Computed values

formula; space group; case; method; remark; result; observed
Hg4NiMg; Cmmm; -; r²SCAN; -; V/N 20.3 Å^3/atom; -
Zn5Ni4MgGe2; Imma; -; r2SCAN+rVV10; -; bulk modulus K 136 GPa; -
Ga4ZnCaO8; F-43m; -; HSEsol; -; formation energy from the elements -2.13 eV atom⁻¹; -
SnZn12Cd6Mg11Se30; P1; -; HSEsol; -; V/N 25.0 Å^3/atom; -
Co2Zr16As17; P-3m1; -; r²SCAN; -; formation energy from the elements -1.18 eV atom⁻¹; -
TaTi5C6(10-1) slab; C2/m; -; r²SCAN; -; surface energy 1.72 J/m2; -
Sn4Cs4Ge5; I4mm; -; r2SCAN+rVV10; -; "weighted surface energy of the Wulff shape 0.19 J/m2; flatness of the equilibrium crystal shape 1"; -
LiMn31Si8B12; Pm; (001) surface; RPBE; -; "DFT-RPBE adsorption energy E_ads of H -0.68 eV; NH adsorption energy using the revised PBE functional of Hammer, Hansen and Nørskov -0.99 eV; RPBE adsorption energy of H relative to that of NH 0.31 eV"; -
Mg9Ni6Ga4O21; P1; -; HSE06; -; V/N 9.5 Å^3/atom; -
Ta4VSi3; I4/mcm; -; r²SCAN; -; formation energy from the elements -0.65 eV atom⁻¹; -
Ta13S27; R3; (0001) surface; r2SCAN+rVV10; -; surface energy 0.13 J/m2; -
Si3N4; P2/m; -; r²SCAN; -; V/N 11.4 Å^3/atom; Si3N4 (P63/m): volume 10.39 Å³/atom (150 K, diffraction)
BiCa2I; Fd-3m; -; r2SCAN+rVV10; -; bulk modulus K 28 GPa; -
α-Ti4Bi2O11; -; -; r2SCAN+rVV10; -; bulk modulus K 129 GPa; -
antifluorite Li2Te; Fm-3m; -; r2SCAN+rVV10; -; "crystal density 3.45 g/cm³; decomposition energy ΔEd (compound minus competing phases) -243 meV atom⁻¹; cohesive energy 3.09 eV atom⁻¹"; density 3.39 g/cm³ (fluorite, X-ray), cohesive energy 2.97 eV per atom (heats of formation)
S3O7; P1; -; r²SCAN; -; "shear modulus μ 3 GPa; Young's modulus (Y) 9 GPa"; -
Pt3RhSb4; P-3m1; slab: large; RPBE; +0.17 eV on another face; difference in energy of adsorption (H minus S) at the GGA-RPBE level -0.09 eV; -
BeCdSi2As4; I-4; -; r²SCAN; -; formation energy from the elements -0.21 eV atom⁻¹; -
Pd5TiMg4; Cmmm; -; r²SCAN; -; formation energy from the elements -0.68 eV atom⁻¹; -
AlCuPt4(001) slab; P21/m; -; r²SCAN; -; vacuum work function 5.52 eV; -
Ga2CuLi4SbS8; P-42m; -; PBE0; -; calculated band gap 2.65 eV; -
Fe8Co2Ge; C2/m; -; r²SCAN; -; total magnetic moment per atom 2.27 μB/atom; -
Hf2LaN3; P63/mmc; -; r²SCAN; -; bulk modulus K 197 GPa; -
Al6Mg9Na8SiP16; P1; -; derived from HSE06, and from the study of doping limits (r2SCAN, against HSE06's band edges); -; doping-limit window width 0.68 eV; -